Calculated properties

- ErNi4As2 (space group P42/mnm): DFT-r2SCAN mean atomic volume 13.7 A^3/atom; vs lab value: volume = 13.98 Å³/atom (diffraction)
- Ni3S4 (space group Fd-3m): DFT-r2SCAN mean atomic volume 14.9 A^3/atom; vs lab value: volume = 16.05 Å³/atom (diffraction)
- AgCd2GaS4 (space group Pmn21): DFT-r2SCAN mean atomic volume 23.4 A^3/atom; vs lab value: volume = 23.30 Å³/atom (293 K, diffraction)
- Ag2CdSiTe4 (space group I-42m): r²SCANh mean atomic volume 31.4 A^3/atom
- Hf5BN4 (space group I4/m): DFT-r2SCAN mean atomic volume 12.0 A^3/atom
- skutterudite Sn3Ir2S3: DFT-r2SCAN mean atomic volume 21.0 A^3/atom
- GdCuSb2 (space group P4/nmm): DFT-r2SCAN mean atomic volume 23.2 A^3/atom
- cubic In2O3: r²SCAN+rVV10 mean atomic volume 13.0 A^3/atom; vs lab value: volume = 12.94 Å³/atom (diffraction)
- Au4Cd (space group I4/m): DFT-r2SCAN mean atomic volume 17.9 A^3/atom
- gamma-Ca2SiO4 (space group Pnma): DFT-HSE06 mean atomic volume 13.8 A^3/atom; vs lab value: volume = 13.72 Å³/atom (diffraction)
- Ba2Sc2O5 (space group Pbam): DFT-r2SCAN mean atomic volume 15.6 A^3/atom
- Sn4SbSe7 (space group P-3m1): r²SCAN+rVV10 mean atomic volume 26.4 A^3/atom
- BaLa2Te3 (space group P-3m1): DFT-r2SCAN mean atomic volume 37.0 A^3/atom
- In3AsS3 (space group Cm): r²SCAN+rVV10 mean atomic volume 27.3 A^3/atom
- CaFeO4 (space group I41/a): DFT-r2SCAN mean atomic volume 12.2 A^3/atom
- Tl2Cd2TeO6 (space group C2/m): DFT-HSE06 mean atomic volume 16.8 A^3/atom
- Mg14SnBi (space group P-6m2): DFT-r2SCAN mean atomic volume 22.9 A^3/atom
- SrCoGa4 (space group Pmma): DFT-r2SCAN mean atomic volume 18.4 A^3/atom
- Li2PdGa (space group F-43m): DFT-r2SCAN mean atomic volume 13.8 A^3/atom
- Ni3Tl2S2 (space group R-3m): r²SCAN+rVV10 mean atomic volume 16.9 A^3/atom
- CaYCo4 (space group F-43m): DFT-r2SCAN mean atomic volume 15.5 A^3/atom
- Fe5Ge2 (space group C2/m): DFT-r2SCAN mean atomic volume 12.5 A^3/atom
- Sc2InAl2 (space group P4/mbm): DFT-r2SCAN mean atomic volume 20.6 A^3/atom
- Rb2WO4 (space group C2/m): r²SCAN+rVV10 mean atomic volume 19.9 A^3/atom; vs lab value: volume = 20.38 Å³/atom (diffraction)